{"formula": "CoPd₂Ni", "sg": "P4/mmm", "xc": "GGA-PBE", "V/N [Å3/atom]": 13.3}
{"formula": "ordered Ta₀.₅Nb₀.₅P", "sg": "Imm2", "case": "ε_biax = -3% in the (010) plane", "xc": "r²SCAN", "V/N [Å3/atom]": 15.3}
{"formula": "Hf₂ZrS₆", "sg": "C2/m", "case": "ε_biax = -3% in the (001) plane", "xc": "PBE+D3(BJ)", "V/N [Å3/atom]": 20.8}
{"formula": "Sr₂YInTe₅", "sg": "Cmc2₁", "xc": "PET-OMAD-S (machine-learned potential)", "V/N [Å3/atom]": 32.8}
{"formula": "Ge3Sn3N8", "sg": "R-3m", "case": "+2% biaxial strain in the (11-20) plane", "xc": "GGA-PBEsol", "V/N [Å3/atom]": 11.9}
{"formula": "YTaO₄", "sg": "P4̄m2", "xc": "CHGNet 0.3.0 (machine-learned potential)", "V/N [Å3/atom]": 11.7, "measured": "YTaO4 (P2/c): volume = 12.25 Å³/atom (diffraction)"}
{"formula": "purple plague (Al₂Au)", "sg": "Fm3̄m", "xc": "PET-OMat-S (machine-learned potential)", "V/N [Å3/atom]": 18.5, "measured": "volume = 18.00 Å³/atom (diffraction)"}
{"formula": "SiC", "sg": "R3m", "xc": "GFN1-xTB (tight binding)", "V/N [Å3/atom]": 16.2, "measured": "SiC (P3m1): volume = 10.34 Å³/atom (diffraction)"}
{"formula": "ZrTiV2N4", "sg": "P2/m", "case": "+2.4% biaxial strain in the (001) plane", "xc": "MACE-MPA-0 (machine-learned potential)", "V/N [Å3/atom]": 10.0}
{"formula": "Hf₅C₄N", "sg": "R3̄m", "case": "ε_biax = +3.6% in the (0001) plane", "xc": "MACE-MPA-0 (machine-learned potential)", "V/N [Å3/atom]": 13.0}
{"formula": "Ga3AlO6", "sg": "Cm", "case": "+2% uniaxial strain along [010]", "xc": "GGA-PBEsol", "V/N [Å3/atom]": 10.3}
{"formula": "D03 Fe₃Ga", "xc": "GGA-PBEsol", "V/N [Å3/atom]": 11.6, "measured": "Fe3Ga (Pm-3m): volume = 12.67 Å³/atom (diffraction)"}
{"formula": "FeCo₃", "sg": "P4/mmm", "case": "ε_biax = -1% in the (001) plane", "xc": "MEAM (force field)", "V/N [Å3/atom]": 11.2}
{"formula": "delta1-MoN", "case": "ε_biax = +2.4% in the (0001) plane", "xc": "DFT-LDA", "V/N [Å3/atom]": 10.1, "measured": "unstrained MoN (P63mc): volume = 10.01 Å³/atom (diffraction)"}
{"formula": "Sn₃N₄", "sg": "P31c", "xc": "PET-OMAD-S (machine-learned potential)", "V/N [Å3/atom]": 16.9}
{"formula": "WS3", "sg": "P4/nmm", "case": "at 0.5 GPa", "xc": "GFN1-xTB (tight binding)", "remark": "doubtful: it relaxed to a cell whose proportions differ from the given one's by over 8%", "V/N [Å3/atom]": 26.5}